Simulation summary

In2 Pu1 in P6/mmm, hexagonal; rev-vdW-DF2 (remark: not the ground state; doubtful: it includes the strain energy of another functional's geometry); energy of formation -0.28 eV per atom
As2 S1 Sc3 in P63/mmc, hexagonal; PET-OMat-S (machine-learned potential); shear modulus (Hill average) 52.39 GPa; Young's modulus (Hill average) 130.7 GPa; elastic constant C11 144.6 GPa; elastic constant C12 51.11 GPa; elastic constant C13 57.85 GPa; elastic constant C33 152.9 GPa
Nb2 Se3 in P21/m, monoclinic, [001], [010] shear strain component = +1.5%; DFT-HSE06; calculated band gap 0.00 eV [experiment: unstrained Nb2 Se3 (P21/m): band gap 0 eV (a metal, no gap)]
Co1 Li1 Pb1 Zr1 in F-43m, cubic; r2SCAN+rVV10; volume 15.8 Å³ per atom
Ti4CoCu8Al3 in P4/mmm, at 16 GPa; DFT-r2SCAN; net moment 0.30 μB per atom
N4 Nb1 Ti1 V2 in P4/mmm, tetragonal, under biaxial strain of -1% in the (110) plane; DFT-PBEsol; calculated band gap 0.00 eV
Fe1 K1 Se2 in C2/c, monoclinic, under biaxial strain of +1.5% in the (001) plane; DFT-HSE06 (remark: doubtful: the k-points may have missed a band edge, or a crossing of bands); calculated band gap 2.07 eV
Ag1 Cu4 Rh3 in Cm, monoclinic; DFT-PBEsol; volume 13.0 Å³ per atom